hexagonal Fe₃Sn, +5.4% shear strain between [11-20] and [0001] / HISS / net magnetic moment μ 2.2 Bohr magnetons per atom [observed: unstrained Fe3Sn (P63/mmc): saturation moment per atom 1.7 μB (single crystal, 2 K, SQUID magnetometry)]
CaLa2PtO (P4/mmm) / r2SCAN+rVV10 / ΔE_f -1.6 eV atom⁻¹
Ga₇NAs₆ (R3m, no. 160), on the lattice of Ga7NP6 / r2SCAN / nearest-neighbor distance averaged over all atoms 2.268 Å / average As-site bond length (4 nearest neighbors) 2.341 Å
InGa5B2N8 (R3m) / PBEsol / lowest zone-centre optic mode frequency (negative when imaginary) 48.36 1/cm
TaTiMoRh (P4mm, no. 99) / r2SCAN / calculated density 11.27 g/cm^3 / nearest-neighbor distance averaged over all atoms 2.722 Å / a-axis length 3.168 Å / lattice constant c 6.278 Å / average Ti-site bond length (14 nearest neighbors) 2.912 Å
Ba6SSe3Te2 (C2/m) / PBE0+SOC / calculated energy gap 3.0 eV
TiGe (P21/m) / PET-MAD-S 1.6 (machine-learned potential) / cell volume per atom 16 A^3/atom
KNaLi₂Be₄Sb₃P (Cm, no. 8) / HSE06 / calculated energy gap 1.1 eV
ZnTe (F-43m) / PET-OMat-S+D3(BJ) (machine-learned potential) / cell volume per atom 28 A^3/atom [observed: volume 28.22 Å³/atom (diffraction)]
CaZn₂Ga₃ (P6/mmm, no. 191) / PBEsol / basal-plane resistivity scaling figure of merit (ρ_0λ) 9.814 10⁻¹⁶ Ω m² / product of resistivity and electron mean free path along the c direction 9.245 10⁻¹⁶ Ω m² / Voigt-Reuss-Hill Poisson ratio ν_VRH 0.353 / v_L (polycrystal) 3.930 km/s / polycrystalline transverse sound velocity 1.872 km/s / θ_D from elastic constants 237.5 K
TiGa2Al (I4/mmm) / PBEsol / electronic density of states near the Fermi level (within about 0.2 eV) 0.405 states/eV per atom / mean Fermi speed 4.890 10⁵ m/s / polycrystalline shear modulus in the Voigt-Reuss-Hill approximation 86.76 GPa / Hill Young's modulus E_H 207.0 GPa / C11 210.3 GPa / C12 80.06 GPa
In₃Se₂S₂ (C2/m, no. 12) / HSE06 / electronic density of states near the Fermi level (within about 0.4 eV) 0.179 states/eV per atom